DFT results

cubic BaFeO3 [Pm-3m] by r2SCAN → bulk modulus B_0 162 GPa [experiment: bulk modulus 120 GPa (powder X-ray diffraction in a diamond-anvil cell to 50 GPa)]
Ga2Ge2S5 [Pna21] by r2SCAN → bulk modulus B_0 31 GPa
TiTa4W3 [R3m] by r2SCAN → bulk modulus B_0 227 GPa
orthorhombic CsSmMnSe3 [Cmcm] by r2SCAN → bulk modulus B_0 24 GPa
rhombohedral SrNi4O8 [R-3m] by r2SCAN → bulk modulus B_0 103 GPa
orthorhombic BaSnS3 [Pnma] by r2SCAN+rVV10 → bulk modulus B_0 56 GPa
SrRuO4 [I41/a] by r2SCAN+U → bulk modulus B_0 73 GPa
tetragonal HfTi4N4 [I4/m] by r2SCAN → bulk modulus B_0 247 GPa
CaRh6Sn4 [P-6m2] by r2SCAN+rVV10 → bulk modulus B_0 157 GPa
tetragonal La9In3C2 [P4/mmm] by r2SCAN → bulk modulus B_0 47 GPa
tetragonal TmAu2 [I4/mmm] by r2SCAN → bulk modulus B_0 118 GPa
tetragonal Ga4SnSb2S [I-42m] by r2SCAN+rVV10 → bulk modulus B_0 55 GPa
UWO5 [Pcca] by r2SCAN → bulk modulus B_0 143 GPa
trigonal Li2ZnS2 [P3m1] by r2SCAN+rVV10 → bulk modulus B_0 47 GPa
A15 V3Si [Pm-3n] by PBEsol → bulk modulus B_0 212 GPa [experiment: bulk modulus 171 GPa (300 K)]
La2AlSi3 [Imm2] by r2SCAN → bulk modulus B_0 80 GPa
tetragonal Ti6C2N [P42/mnm] by r2SCAN → bulk modulus B_0 202 GPa
monoclinic Hf2ZrN4 [C2/m] by r2SCAN → bulk modulus B_0 202 GPa
orthorhombic SrCd2In [Amm2] by r2SCAN → bulk modulus B_0 42 GPa
CuMg3O4 [Pm-3m] by r2SCAN → bulk modulus B_0 175 GPa
Ti3Mn [Fm-3m] by r2SCAN+rVV10 → bulk modulus B_0 91 GPa
monoclinic Ba4Cu2O7 [P21/c] by r2SCAN+U → bulk modulus B_0 89 GPa
orthorhombic Fe3B4 [Immm] by r2SCAN → bulk modulus B_0 265 GPa
monoclinic SrSe3 [Pc] by r2SCAN+rVV10 → bulk modulus B_0 34 GPa